DFT results

When unstrained PuCl3 (P63/m) is measured, the volume is 24.99 Å³/atom (diffraction). PBEsol predicts that plutonium trichloride (space group P6_3/m) (under biaxial strain of +3% in the (0001) plane) has a volume of 24.7 Å³/atom.